First-principles data

crystal	space group	system	lab value	theory	remark	result
Sc₂In₃Al₂N₇	R3m, #160	oxygen on the nitrogen site (ON) (site 2 of 7), 14.3% O	-	r²SCAN	doubtful: the result may have an error that comes from the set-up or the analysis	mean distance from the doped site to its 6 nearest neighbours 2.363 Å
(100)-oriented Zn₂CdS₃ surface	Cmc2₁, #36	17.8 Å film	-	GGA-PBE	-	surface energy 0.34 J/m²
(010)-oriented AgTlTe surface	Pnma, #62	7.3 Å film	-	HSE06@PBE	-	electron affinity 3.81 eV
(100)-oriented YScInN₃ surface	C2/m, #12	4.9 Å film	-	GGA-PBEsol	-	work function 3.14 eV
Zn₅SeTe₄	I-4, #82	-	-	PET-MAD-S 1.6 (machine-learned potential)	-	bulk modulus 49 GPa
GaAlAsSb	R3m, #160	neutral missing aluminum atom (VAl), under +0.8% of biaxial strain in the (0001) plane (on the ordered crystal's own axes), 28-atom cell, from the pure elements	-	LDA	doubtful: it includes the strain energy of another functional's geometry	formation energy 3.44 eV
W₂S₃Se	Cm, #8	2D slab, 2 layers	-	rev-vdW-DF2	-	cleavage energy 0.44 J/m²
rutile SnO2	P42/mnm	-	volume = 11.91 Å³/atom (diffraction)	GGA-PBEsol	-	volume 12.2 Å³ per atom
In2GaSeS3	P3m1	Cd substituting for In (6-fold site), 1 in 8	-	r2SCAN+D3(BJ)	-	lattice constant a 3.946 Å; lattice constant c 12.69 Å; mean distance from the doped site to its 6 nearest neighbours 2.702 Å; change in volume per atom -0.853 %
4H-carborundum	-	phosphorus on the silicon site (PSi) (site 1 of 2), under +1% of biaxial strain in the (0001) plane, 1 in 16	-	GGA-PBEsol	-	substitution energy 1.91 eV
(100)-oriented Ca₄P₂O surface	I4/mmm, #139	9.0 Å film	-	r²SCAN	-	mean distance to the nearest neighbour 2.523 Å; distance between the film's outermost nuclei 7.153 Å; shortest distance between two atoms 2.243 Å
BiSbS₃	-	tin on the bismuth site (SnBi) in a sheet, 1 in 4	-	r²SCAN	-	work function 5.58 eV